Calculated properties

crystal & space group & system & method & remark & result & expt. \\
\hline
Ru4Cu & Immm & -2.4% isotropic strain within the (001) plane & DFT (PBEsol) & - & calculated band gap 0.00 eV & - \\
In (indium) & P6_3/mmc & - & SCAN & doubtful & mean Fermi velocity 14.25 10⁵ m/s & - \\
Hf2TiS2Se4 & P-3m1 & - & DFT-LDA & doubtful: it includes the strain energy of another functional's geometry & formation energy -1.32 eV per atom & - \\
TaMoCo & P3m1 & - & DFT (PBEsol) & - & density of states within about 0.2 eV of the Fermi level 1.166 states/eV per atom; mean Fermi velocity 3.277 10⁵ m/s; spin polarisation near the Fermi level -9.95 %; largest spin moment on one atom 0.608 μB & - \\
W2NbS5Te & P3m1 & - & rVV10 & - & formation energy -0.80 eV per atom & - \\
L12 CoPt3 & - & -1% isotropic strain within the (110) plane & PET-OMat-S (machine-learned potential) & - & volume 14.5 Å³ per atom & unstrained CoPt3 (Pm-3m): volume 14.06 Å³/atom (diffraction) \\
C5N4 & R3c & shear strain of +4.5% between the [1-100] and [11-20] directions & r2SCAN+D3(BJ) & doubtful & hole mass (harmonic mean over directions) 2.706 m_e & - \\
CoCuBi & F-43m & - & DFT (PBEsol) & - & magnetic moment 0.26 μB per atom & - \\